Simulation summary

crystal	space group	case	functional	mean atomic volume [Å³/atom]	experiment
Sn2SeTe	No. 166	-	SevenNet-l3i5 (machine-learned potential)	30.1	-
LaBiAl2O6	No. 121	biaxial ε∥ = +2.4%, (001) plane	PBE	11.4	-
spinel iron chromium sulfide	-	-	PBEsol	16.3	volume 17.85 Å³/atom (diffraction)
BaAl2HfO6	No. 121	-	PBEsol	10.6	-
Tl2ClBr	No. 166	-	PBEsol	33.4	-
CdHg4S5	I-4m2	-	MACE-MPA-0+D3(BJ) (machine-learned potential)	25.9	-
PdCoGeSi	Pm	-	PBEsol	13.6	-
CsCNO	No. 62	-	MACE-MPA-0 (machine-learned potential)	25.2	-
nickel(II) oxide	No. 166	-	MACE-MPA-0 (machine-learned potential)	9.6	NiO (Fm-3m): volume 9.12 Å³/atom (diffraction)
silicon dioxide	No. 82	-	PBEsol+D3(BJ)	15.5	SiO2 (P3221): volume 12.54 Å³/atom (diffraction)
Y3Sc2Al3N8	No. 8	-	PBEsol	11.4	-
Hf3Ta3Al6C10	No. 164	-	PBEsol	11.4	-